DFT results

crystal & symmetry & case & method & remark & result & lab value \\
\hline
RuK$_{2}$F$_{2}$Cl$_{4}$ & C2/m, no. 12 & neutral ruthenium interstitial (Ru$_{\mathrm{i}}$), 36-atom cell & HSE06 & - & calculated widest gap near the Fermi level 0.941 eV; calculated gap between filled and empty levels 0.027 eV; net spin moment of the cell 10 μB; largest spin moment on one atom 1.915 μB & - \\
kagome-staircase V$_{2}$Ni$_{3}$O$_{8}$ & - & molybdenum atom occupying a vanadium lattice site (Mo$_{\mathrm{V}}$), 1 in 4 & HSE06 & - & calculated widest gap near the Fermi level 2.010 eV; calculated gap between filled and empty levels 1.078 eV; net spin moment of the cell 11 μB; largest spin moment on one atom 1.724 μB & undoped V2Ni3O8 (Kagome staircase, commensurate antiferromagnetic state, Cmce): band gap = 2.35 eV (single crystal, 1.6 K, optical absorption) \\
SrAlVO5 & C2/c & neutral V vacancy, 32-atom cell & DD-RSH-CAM & doubtful & calculated widest gap near the Fermi level 2.366 eV & - \\
alpha-HgS & - & cadmium atom occupying a mercury lattice site (CdHg), 16.7% Cd & LDA & - & calculated widest gap near the Fermi level 1.332 eV; calculated gap between filled and empty levels 1.332 eV & undoped HgS (α (cinnabar, hexagonal), P3121): band gap = 2.0 eV \\
VHfSi$_{2}$O$_{7}$ & C2, no. 5 & selenium atom occupying an oxygen lattice site (Se$_{\mathrm{O}}$) (site 1 of 4), 1 in 21 & HSE06 & - & calculated widest gap near the Fermi level 3.091 eV; calculated gap between filled and empty levels 3.091 eV; net spin moment of the cell 9 μB; largest spin moment on one atom 2.674 μB & - \\
GaSc$_{3}$N$_{4}$ & C2/m, no. 12 & - & M08-HX & - & calculated widest gap near the Fermi level 4.227 eV; calculated gap between filled and empty levels 4.227 eV & - \\
NaGaBr4 & Pnma & Se substituting for Br (site 1 of 3), 1 in 16 & HSE06 & - & calculated widest gap near the Fermi level 2.094 eV; calculated gap between filled and empty levels 1.783 eV; net spin moment of the cell 1 μB; largest spin moment on one atom 0.554 μB & - \\
ZnCdSSe & P3m1, no. 156 & - & HSE06 & - & calculated widest gap near the Fermi level 1.748 eV; calculated gap between filled and empty levels 1.748 eV & Cd0.5Zn0.5S0.5Se0.5 (wurtzite, P63mc): band gap = 2.45 eV (film, 300 K, optical transmission) \\